CuNaH$_{2}$O$_{2}$ in C2, #5 was studied in DFT (PBEsol), where its formation energy from the elements equals -0.97 eV per atom. zirconium tin sulfide (ZrSnS$_{4}$) in P$\bar{3}$m1, #164 was studied in r2SCAN meta-GGA, where its calculated band gap equals 1.06 eV. vanadium tungsten selenide (VWSe$_{4}$) in P$\bar{6}$m2, #187 was studied in DFT (PBE), where its magnetic moment per atom equals 0.14 μB per atom. Within r2SCAN meta-GGA, Mn$_{2}$PtNi$_{5}$ intermetallic in Pmmm, #47 is found to have an electronic DOS in a window of about ±0.2 eV centered on the Fermi energy of 0.511 states/eV per atom, a spin polarisation of the electronic states near the Fermi level of -14.17 % and a maximum local spin moment of 3.639 Bohr magnetons. Within GLLB-SC, ordered Sn$_{0.1}$Si$_{0.4}$Ge$_{0.5}$ in I$\bar{4}$, #82 (uniaxial strain ∥ [100]: +1%) (remark: doubtful) is found to have an electron band mass of 0.27 m0. Within HSE06+D3(BJ), theta-Al$_{2}$O$_{3}$ in C2/m, #12 is found to have a calculated band gap of 6.27 eV. Experimentally, it has a band gap of 7.4 eV (θ). Within DFT (PBEsol), zirconium germanide (ZrGe$_{2}$) in Cmcm, #63 is found to have an average volume per atom of 17.7 Å³ per atom. Experiment gives it a volume of 17.78 Å³/atom (diffraction). Within CHGNet 0.3.0 (machine-learned potential), niobium titanium vanadium oxide (Nb$_{2}$TiVO$_{8}$) in Cm, #8 (uniaxial [001] strain of +1.5%, laterally clamped) is found to have an E(ε) − E(0) of 1.556 meV per atom and a uniaxial stress σ (positive in tension) of 2.376 GPa. NbWHf2O8 in Pm was studied in vdW-DF, where its average volume per atom equals 12.6 Å³ per atom. A sheet of MoReS4 (+4% biaxial strain in its plane) was studied in DFT (PBE), where its work function equals 4.42 eV. tungsten molybdenum vanadium selenide (WMo$_{2}$VSe$_{8}$) in Pm, #6 was studied in r²SCAN+D3(BJ), where its average volume per atom equals 20.3 Å³ per atom. Within DFT (PBEsol), SbCoS$_{3}$ in P4mm, #99 is found to have an electronic DOS in a window of about ±0.2 eV centered on the Fermi energy of 0.746 states/eV per atom. ScTaFeCo intermetallic in P4mm, #99 was studied in DFT (PBEsol) (remark: doubtful: it includes the strain energy of another functional's geometry), where its formation energy from the elements equals -0.25 eV per atom. Within DFT (PBE), a sheet of Mo2ReS5Se (+0.8% biaxial strain in its plane) (remark: doubtful) is found to have a work function of 3.97 eV. Pt$_{3}$Cu$_{3}$Al$_{2}$ intermetallic in R$\bar{3}$m, #166 was studied in r2SCAN meta-GGA (remark: doubtful: it includes the strain energy of another functional's geometry), where its formation energy from the elements equals -0.43 eV per atom. Within BLYP, Ru3Ir in Pmm2 is found to have an electronic DOS in a window of about ±0.2 eV centered on the Fermi energy of 0.939 states/eV per atom and a ⟨v$_{F}$⟩ of 5.231 10⁵ m/s. copper zirconium phosphide (Cu$_{2}$ZrP$_{2}$) in P$\bar{3}$m1, #164 (+1.6% equibiaxial strain in (0001)) was studied in DFT (PBE), where its average volume per atom equals 15.9 Å³ per atom. Au4ZrS4 in I-42m was studied in PW91 (remark: doubtful: it includes the strain energy of another functional's geometry), where its formation energy from the elements equals -0.34 eV per atom. BaCaZr2O6 in P4/mmm (on the lattice of BaSrZr2O6) was studied in SevenNet-l3i5 (machine-learned potential), where its compression modulus equals 145 GPa. cubic K3Sb in Fm-3m (at 4 GPa) was studied in DFT (PBE) (remark: without LO-TO splitting), where its highest Γ-point phonon frequency equals 142 cm⁻¹. Within PBE+D3(BJ), BiSbSe2Te in R3m (+1.2% biaxial strain in the (0001) plane) is found to have an average volume per atom of 29.2 Å³ per atom. Within WC, cubic CaZrO3 in Pm-3m is found to have an average volume per atom of 13.8 Å³ per atom. Experimentally, it has a volume of 12.99 Å³/atom (diffraction). barium hafnium tin oxide (Ba$_{3}$HfSn$_{2}$O$_{9}$) in P4/mmm, #123 was studied in DFT (PBEsol), where its hole effective mass (harmonic mean over directions) equals 1.794 m0. In$_{2}$NAs in Pmn2$_{1}$, #31 (+3.6% biaxial strain parallel to (001), zero out-of-plane strain) was studied in MACE-MPA-0 (machine-learned potential), where its E(ε) − E(0) equals 28.37 meV per atom and its average in-plane stress (tensile positive) equals 5.450 GPa. RbKNb2O6 in P4/mmm (+0.8% uniaxial strain along [001]) was studied in SevenNet-l3i5 (machine-learned potential), where its average volume per atom equals 13.6 Å³ per atom. Within WC, CdAl4O7 in C2/c (+1.2% uniaxial strain along [100]) (remark: doubtful) is found to have a hole effective mass (harmonic mean over directions) of 1.512 m0. Within MACE-MPA-0 (machine-learned potential), lithium tungsten oxide (Li$_{8}$WO$_{6}$) in R$\bar{3}$, #148 (+3% equibiaxial strain in (0001)) is found to have an E(ε) − E(0) of 10.07 meV per atom and an average in-plane stress (tensile positive) of 5.678 GPa. HgBaAsF in P4/nmm, #129 was studied in vdW-DF-cx, where its formation energy from the elements equals -1.97 eV per atom. Within DFT (PBEsol), nickel palladium silicide (Ni$_{3}$PdSi$_{4}$) in Pm, #6 (uniaxial strain ∥ [010]: -1.2%) is found to have an electronic DOS in a window of about ±0.2 eV centered on the Fermi energy of 0.295 states/eV per atom, an E(ε) − E(0) of 0.613 meV per atom and a uniaxial stress σ (positive in tension) of -0.634 GPa. MgSiSb$_{2}$ in P4/mmm, #123 was studied in rev-vdW-DF2, where its electronic DOS in a window of about ±0.2 eV centered on the Fermi energy equals 0.519 states/eV per atom. CdSnO2 in P21/m was studied in vdW-DF-cx, where its formation energy from the elements equals -1.18 eV per atom. AuNi$_{2}$ intermetallic in I4/mmm, #139 (moments aligned ferromagnetically) was studied in DFT (PBE), where its average volume per atom equals 13.4 Å³ per atom.